Calculated properties

Calculations on Ti3W3Al2C4 (space group P-3m1) with DFT-r2SCAN yield an electronic density of states near the Fermi level (within about 0.4 eV) of 0.322 states/eV per atom. With PBE+D3(BJ), we obtain for a sheet of ZrS2 (space group P63mc) (1 layer) an ionization potential (IP) of 6.39 eV. When ZrS2 (P-3m1) is measured, the ionisation energy is 6.9 eV (single crystal, (001) face, photoemission threshold). Calculations on W6MoN7 (space group P-6m2) with AM05 yield an electronic density of states near the Fermi level (within about 0.4 eV) of 0.520 states/eV per atom. Calculations on a (100) slab of VTaO5 (space group Pmn2_1, #31) (7.5-Å-thick slab) with HSEsol yield a computed lowest direct band-gap energy E_dir of 3.448 eV. Calculations on the (110) surface of IrO2 (space group Pa-3) (5.2 Å film) with DFT-r2SCAN (remark: doubtful: the cells may differ in a second way, such as a distortion that only some of them made, so their differences needn't come from the stated change) yield an electronic density of states near the Fermi level (within about 0.2 eV) of 0.323 states/eV per atom. Calculations on CoRuSi2 (space group P2_1, #4) with DFT-PBE yield an electronic density of states near the Fermi level (within about 0.2 eV) of 0.546 states/eV per atom, a spin polarization near the Fermi level of -13.63 % and a maximum atom-resolved spin moment of 0.569 μ_B. With MACE-MPA-0 (machine-learned potential), we obtain for MoW2GeSi5 (space group Cm, #8) a bulk elastic modulus of 268 GPa. Calculations on ordered Ba3Si0.5Ge0.5O5 (space group I-42m, #121) with DFT-PBEsol yield an electron effective mass of 0.49 m_e. With PET-OMat-S+D3(BJ) (machine-learned potential), we obtain for neutral Te on the Bi site (site 4 of 5) in Bi5SbSeTe8 (space group P1, #1) (30-atom supercell, elemental reference states) an E_form of 0.82 eV. Calculations on the (10-10) surface of NiAs-type VP (space group P63/mmc) (5.4 Å film) with DFT-PBEsol yield an average nearest-neighbour interatomic distance of 2.340 Å, a film thickness (nucleus to nucleus) of 4.624 Å and a shortest interatomic distance of 2.326 Å. Calculations on CuFe (space group P4/mmm, #123) with DFT-PBE yield an electronic density of states near the Fermi level (within about 0.2 eV) of 0.865 states/eV per atom, an average Fermi velocity of 3.764 10⁵ m/s, a spin polarization near the Fermi level of -65.81 % and a maximum atom-resolved spin moment of 2.744 μ_B. Experimentally, Fe0.5Cu0.5 (alloy, Fm-3m) has an ordered moment of 2.35 μB (for Fe, low-temperature saturation magnetization). Calculations on a (100) slab of NbVO4 (space group Imm2, #44) (3.9-Å-thick slab) with DFT-PBEsol yield a magnetic moment of 0.33 Bohr magnetons per atom. With DFT-PBEsol, we obtain for a Mn substitutional on Fe (12-fold site) in Fe2As (space group P4/nmm, #129) (1 out of 16) an energy of substitution of 0.09 eV. Calculations on an atomically thin sheet of PbSn3O4 with PW91 yield a computed band gap E_g of 2.81 eV. Calculations on a (110) slab of W (4.5-Å-thick slab) with DFT-PBE yield an average nearest-neighbour interatomic distance of 2.611 Å, a film thickness (nucleus to nucleus) of 2.070 Å and a shortest interatomic distance of 2.611 Å. With DFT-r2SCAN, we obtain for the (001) surface of Ru3Co (space group C2/m) (9.1 Å film) (remark: doubtful) a work function of 4.80 eV.